Task: estimate the DFT (PBEsol) result for ilmenite-type NaNbO3.
Answer: unit-cell parameter a 5.331 angstrom, lattice constant c 15.61 angstrom, crystallographic density Dx 4.252 g/cc, nearest-neighbor distance averaged over all atoms 1.986 angstrom and shortest interatomic contact 1.893 angstrom
Measurements on it find a = 5.343, c = 15.649 Å (time-of-flight powder neutron diffraction). Measurements on NaNbO3 (orthorhombic, Pbcm) find a density of 4.55 g/cm³.

Task: estimate the HSE06@PBE result for a two-dimensional (2D) nanosheet of 2H-WSSe (layer count 3) (remark: doubtful).
Answer: E_vac − E_CBM 2.99 eV

Task: estimate the HSE06 hybrid DFT result for a (100)-oriented surface of ZrS2 in No. 29 (12.8 Å thick).
Answer: E_vac − E_CBM 2.72 eV

Task: estimate the GFN1-xTB (tight binding) result for Cu6Br2FI3 in No. 157.
Answer: electron effective mass m* 0.33 m0